Crystal; Space group; System; Theory; Remark; Result; experiment
Ti2SrPbO6; P4mm; uniaxial strain ∥ [110]: +1.5%; DFT-PBE; doubtful; unit cell dimension c 8.069 Å; -
PbCdSnTe3; Cm; +1.5% uniaxial strain along [100]; DFT-PBE; -; atomic volume 33.6 Å³ per atom; -
wurtzite CdTe; P63mc; -; DFT (LDA); -; "G_VRH 13.57 GPa; Young's modulus (Voigt–Reuss–Hill average) 37.16 GPa; elastic constant C11 66.43 GPa; elastic constant C12 40.73 GPa; elastic constant C13 33.63 GPa"; CdTe (F-43m): shear modulus 14.2 GPa, Young's modulus 38.4 GPa
CoNi3Ge2Si2; Pm; -; WC; -; DOS near EF (about ±0.2 eV) 0.281 states/eV per atom; -
Al2Mn3Ta3; R3m; -; DFT-PBE; doubtful; "density 10.84 g/cc; mean nearest-neighbor separation 2.589 Å; lattice parameter along the a axis 4.333 Å; unit cell dimension c 21.53 Å; avg. NN distance at the Ta site (8 neighbors) 2.691 Å"; -
ZnCd2S3; I-4m2; uniaxial strain ∥ [100]: +2%; DFT (LDA); -; "hole eff. mass (directional harmonic avg.) 0.320 m0; strain energy per atom 1.767 meV/atom; uniaxial stress (tension positive) 1.288 GPa"; -
GdLaB12; Fm-3m; uniaxial strain ∥ [110]: +2%; DFT-PBEsol; -; magnetic moment 0.48 μ_B/atom; -
NiMo2TiGe8; Pm; -; DFT-PBEsol; doubtful: it includes the strain energy of another functional's geometry; formation energy per atom -0.21 eV atom⁻¹; -
VTi3O6; R3; uniaxial strain ∥ [11-20]: +2.25%; MACE-MPA-0 (machine-learned potential); -; "strain energy per atom 2.414 meV/atom; uniaxial stress (tension positive) 3.303 GPa"; -
TiSiO4; F-43m; -; AM05; without LO-TO splitting; highest optical phonon frequency at Γ 1066 cm⁻¹; -
ScN; P63/mmc; (0001) plane strained biaxially by +0.75%; DFT (LDA); -; "strain energy per atom 1.704 meV/atom; ⟨σ∥⟩ (tension positive) 2.787 GPa"; -
Al2Ga2GeO8; C2/m; under 3 GPa; DFT-PBEsol; -; "distance from Ge to its farthest first-shell neighbor 1.941 Å; change in cell volume -1.840 %"; -
GeZnSSe; Pmm2; -; optB86b-vdW; -; calculated energy gap 0.00 eV; -
NaH2N; P42/ncm; -; MACE-MPA-0+D3(BJ) (machine-learned potential); doubtful: it relaxed to a cell whose proportions differ from the given one's by over 8%; atomic volume 10.6 Å³ per atom; NaH2N (Fddd): volume 11.79 Å³/atom (diffraction)
GaB5N5P; P3m1; -; PBE+D3(BJ); -; DOS near EF (about ±0.4 eV) 0.211 states/eV per atom; -
ordered Ta0.25Nb0.75S2; P2/m; -; SevenNet-0 (machine-learned potential); -; B0 45 GPa; -
LaKGeO4; P4/nmm; -; DFT-PBEsol; -; atomic volume 13.5 Å³ per atom; -
ScInGa2O6; P-3m1; -1% biaxial strain in the (10-10) plane; DFT-HSE06; -; calculated direct band gap 4.062 eV; -
3C-Ag; -; -; DFT-PBE; -; "DOS near EF (about ±0.2 eV) 0.262 states/eV per atom; average electron speed at the Fermi level 14.22 10⁵ m/s"; -
Na3BS3; C2/c; applied [001]–[010] shear of +4.5%; SevenNet-0 (machine-learned potential); -; "strain energy per atom 0.996 meV/atom; σ_shear 0.341 GPa"; -
HgS; P63mc; initial space group P63mc, form 2; DFT-r2SCAN; -; formation energy per atom -0.19 eV atom⁻¹; HgS (phase not stated): formation enthalpy -13.9 kcal/mol (298 K)
MoW2O9; P-3m1; +3% axial strain along [0001] at fixed cross-section; DFT-r2SCAN; -; "mean nearest-neighbor separation 1.919 Å; minimum first-shell coordination distance d_min of Mo 1.917 Å; distance from Mo to its farthest first-shell neighbor 1.917 Å"; -
ordered Ge0.5Si0.5O2; C2; (001) plane strained biaxially by -0.75%; HSE06@PBE; -; calculated energy gap 6.09 eV; -
Ti2PbBaO6; Cm; -; DFT-HSE06; -; calculated energy gap 3.57 eV; -